Simulation summary

- rock-salt InP: PBEsol+D3 volume 19.9 Å^3/atom; vs lab value: InP (F-43m): volume = 25.41 Å³/atom (diffraction)
- CaMg2N2 (P-3m1): PET-OMat-S+D3(BJ) (machine-learned potential) volume 12.9 Å^3/atom
- B20 PtAl, P = 3 GPa: GGA-PBEsol volume 14.2 Å^3/atom
- CdAg2S2 (P-3m1): PET-OMat-S (machine-learned potential) volume 20.4 Å^3/atom